First-principles data

At the r²SCAN level, SnTe in Pnma shows a shear modulus of 13 GPa and a modulus of elasticity of 31 GPa. Measurements on SnTe (Fm-3m) find a shear modulus of 20.8 GPa (isotropic average of measured elastic constants) and a Young's modulus of 51.2 GPa (ultrasonic pulse echo). At the r2SCAN+U level, LuBi3O6 in Cm shows a calculated energy gap of 2.13 eV. At the r²SCAN level, Ti2IrTl in I4/mmm shows a compression modulus of 124 GPa. According to HSE, chalcopyrite CuAlTe2 has a calculated smallest direct gap of 2.20 eV. In experiments on it, the band gap is 2.18 eV (single crystal, 80 K, absorption edge from transmission and reflection). At the r²SCAN level, Ga3RhO6 in P21/m shows a cell volume per atom of 10.8 Å^3/atom. According to r²SCAN, Ta5Zn(001) in P21/m (remark: on (001), nearest to Zn) has a H2O dissociation barrier starting from the gas-phase molecule at the r2SCAN level of 0.54 eV, a dissociation barrier of adsorbed H2O (r2SCAN) of 0.93 eV and an energy of the H2O dissociation transition state with the r2SCAN functional of 0.54 eV. According to r²SCAN, C14 Laves phase ErRe2 has a shear modulus of 59 GPa and a modulus of elasticity of 164 GPa. According to r2SCAN+U, Cu2Sc2O5 in Pna21 has a net spin moment of 0.00 μB per atom.